(C6H8N2)(C6I2F4) (P-1): calculated and measured properties

Volume
- calculated, r²SCAN+rVV10: 12.16 Å³/atom
- experiment: 12.79 Å³/atom (106 K, diffraction)